Calculated properties

Compound & Symmetry & System & Functional & Remark & Result & experiment \\
\hline
HfV3CN2 & Imm2 & - & r2SCAN meta-GGA & - & DOS within ~0.2 eV of E$_F$ 0.599 states/eV per atom & - \\
Cu$_2$P$_2$U & P$\bar{3}$m1 & +0.75% biaxial strain parallel to (10$\bar{1}$0) & TM & - & DOS within ~0.2 eV of E$_F$ 0.518 states/eV per atom; DOS spin polarization near E$_F$ 98.78 %; maximum atom-resolved spin moment 1.980 Bohr magnetons & unstrained Cu2P2U (P-3m1): ordered moment 2 μB (for U) \\
ordered InAlSb$_{0.5}$P$_{2.5}$ & I$\bar{4}$m2 & lattice fixed to that of In$_2$GaAl$_2$P$_5$ & HSE06 hybrid DFT & - & DOS within ~0.2 eV of E$_F$ 0.133 states/eV per atom & - \\
CeZnIn & P63/mmc & +0.75% biaxial strain in the (11-20) plane & DFT (PBEsol) & doubtful & DOS within ~0.2 eV of E$_F$ 2.326 states/eV per atom & - \\
ScBi & P213 & - & DFT (PBEsol) & - & DOS within ~0.2 eV of E$_F$ 0.746 states/eV per atom; Voigt–Reuss–Hill shear modulus 33.30 GPa; aggregate Young's modulus Y (VRH) 85.82 GPa; second-order elastic constant C$_{11}$ 128.4 GPa; second-order elastic constant C$_{12}$ 37.34 GPa; second-order elastic constant C$_{44}$ 26.95 GPa & - \\
CdI$_4$Nb & C2/m & - & vdW-DF-cx & - & DOS within ~0.2 eV of E$_F$ 0.713 states/eV per atom & - \\
Cu$_3$SbTe$_4$ & I$\bar{4}$2m & +1% biaxial strain parallel to (001) & HSE06 hybrid DFT & - & DOS within ~0.2 eV of E$_F$ 0.115 states/eV per atom & - \\
InAl3N2As2 & Cm & at 3 GPa & OFR2 & - & DOS within ~0.2 eV of E$_F$ 0.055 states/eV per atom & - \\
VFe3 & I4/mmm & on the lattice of VPt3 & r2SCAN meta-GGA & doubtful & DOS within ~0.2 eV of E$_F$ 1.163 states/eV per atom; mean Fermi velocity ⟨v$_F$⟩ 2.447 10⁵ m/s; DOS spin polarization near E$_F$ -54.59 %; second-order elastic constant C$_{11}$ -92.55 GPa; second-order elastic constant C$_{12}$ 90.96 GPa; second-order elastic constant C$_{13}$ 104.0 GPa & - \\
Mn3FePt2 & P4/mmm & - & vdW-DF-cx & - & DOS within ~0.2 eV of E$_F$ 0.798 states/eV per atom; DOS spin polarization near E$_F$ 34.07 %; maximum atom-resolved spin moment 3.746 Bohr magnetons & - \\
Au$_2$Nb & P6/mmm & +3% biaxial strain parallel to (0001) & r2SCAN meta-GGA & doubtful & DOS within ~0.2 eV of E$_F$ 0.295 states/eV per atom; mean Fermi velocity ⟨v$_F$⟩ 5.584 10⁵ m/s & - \\
AgCoMo$_2$ & Pmm2 & - & r2SCAN meta-GGA & - & DOS within ~0.2 eV of E$_F$ 0.834 states/eV per atom; mean Fermi velocity ⟨v$_F$⟩ 3.265 10⁵ m/s & - \\
InN$_2$PbTi$_4$ & P$\bar{6}$m2 & - & optB88-vdW & - & DOS within ~0.2 eV of E$_F$ 0.659 states/eV per atom & - \\
Sr2Pd3AuBi4 & P-4m2 & - & r2SCAN meta-GGA & - & DOS within ~0.2 eV of E$_F$ 0.423 states/eV per atom & - \\
Mg2NiAl & P63/mmc & - & DFT (PBEsol) & - & DOS within ~0.2 eV of E$_F$ 0.351 states/eV per atom & - \\
LaPd$_2$ & Fd$\bar{3}$m & lattice fixed to that of YbPd$_2$ & HSE06 hybrid DFT & - & DOS within ~0.2 eV of E$_F$ 0.318 states/eV per atom & - \\
S$_2$SnTe$_2$Zr & P$\bar{3}$m1 & - & r2SCAN meta-GGA & - & DOS within ~0.2 eV of E$_F$ 0.186 states/eV per atom & - \\
Hf$_3$Si$_4$Ta$_3$ & Amm2 & - & OFR2 & - & DOS within ~0.2 eV of E$_F$ 0.297 states/eV per atom & - \\
AlB2 & P6/mmm & +2% uniaxial strain along [11-20] & HSE06 hybrid DFT & - & DOS within ~0.2 eV of E$_F$ 0.106 states/eV per atom; energy relative to the unstrained structure 6.020 meV atom⁻¹; uniaxial stress σ (positive in tension) 11.37 GPa & - \\
Ba$_2$InPSb & P2$_1$/m & at 1 gigapascals & HSE06 hybrid DFT & - & DOS within ~0.2 eV of E$_F$ 0.348 states/eV per atom & - \\
CuHgSSe & P3m1 & - & DFT (PBEsol) & - & DOS within ~0.2 eV of E$_F$ 0.528 states/eV per atom & - \\
F$_5$PdSr & Immm & - & DFT-LDA & - & DOS within ~0.2 eV of E$_F$ 0.103 states/eV per atom & - \\
Al$_2$Ru$_3$Si & Cmmm & +4.5% biaxial strain parallel to (100) & SCAN+rVV10 & - & DOS within ~0.2 eV of E$_F$ 0.581 states/eV per atom; energy relative to the unstrained structure 71.82 meV atom⁻¹; mean in-plane stress σ$_∥$ (positive = tensile) 18.36 GPa & - \\
CoIrMo & P2$_1$/m & - & WC & - & DOS within ~0.2 eV of E$_F$ 0.889 states/eV per atom & - \\
ordered Zr$_{0.8}$Ti$_{0.2}$Mg & P4/mmm & +2% biaxial strain parallel to (001) & WC & - & DOS within ~0.2 eV of E$_F$ 0.725 states/eV per atom & - \\
LaN$_2$Zr & P4/mmm & - & DFT (PBEsol) & - & DOS within ~0.2 eV of E$_F$ 0.288 states/eV per atom; mean Fermi velocity ⟨v$_F$⟩ 7.175 10⁵ m/s; Voigt–Reuss–Hill shear modulus 106.8 GPa; aggregate Young's modulus Y (VRH) 268.4 GPa; second-order elastic constant C$_{11}$ 301.8 GPa; second-order elastic constant C$_{12}$ 144.1 GPa & - \\
Cr$_7$Ta & I4/mmm & at 6 gigapascals & r2SCAN meta-GGA & - & DOS within ~0.2 eV of E$_F$ 0.559 states/eV per atom; Voigt–Reuss–Hill shear modulus 122.4 GPa; aggregate Young's modulus Y (VRH) 321.1 GPa; second-order elastic constant C$_{11}$ 432.4 GPa; second-order elastic constant C$_{12}$ 253.2 GPa; second-order elastic constant C$_{13}$ 168.6 GPa & - \\
Al$_4$Ni$_3$Ru$_2$Ti & P4mm & - & r2SCAN meta-GGA & - & DOS within ~0.2 eV of E$_F$ 0.441 states/eV per atom & - \\
Hf$_3$In$_3$Pd$_2$ & P$\bar{6}$2m & - & DFT (PBEsol) & - & DOS within ~0.2 eV of E$_F$ 0.677 states/eV per atom & - \\
Au$_4$Ca$_5$Mg & P4/mmm & - & DFT-LDA & - & DOS within ~0.2 eV of E$_F$ 0.690 states/eV per atom & - \\
K2NiF4-type La$_2$NiO$_4$ & - & +1.8% shear deformation between [100] and [001] & r2SCAN meta-GGA & not the ground state & DOS within ~0.2 eV of E$_F$ 0.035 states/eV per atom; DOS spin polarization near E$_F$ 38.97 %; maximum atom-resolved spin moment 1.659 Bohr magnetons; energy relative to the unstrained structure 0.982 meV atom⁻¹; shear stress τ 1.300 GPa & unstrained La2NiO4 (phase not stated): ordered moment 1.68 μB (for Ni, neutron diffraction) \\
Rh$_2$TaV$_5$ & P$\bar{4}$m2 & - & BEEF-vdW & doubtful: the average over energy may be far from the value at the Fermi level itself, and can even change the other way & DOS within ~0.2 eV of E$_F$ 0.874 states/eV per atom & - \\